{"compound": "Eu₃In₂P₄", "space_group": "Pnnm", "method": "revPBE", "volume [Å³ per atom]": 26, "lab value": "volume 25.59 Å³/atom (90 K, diffraction)"}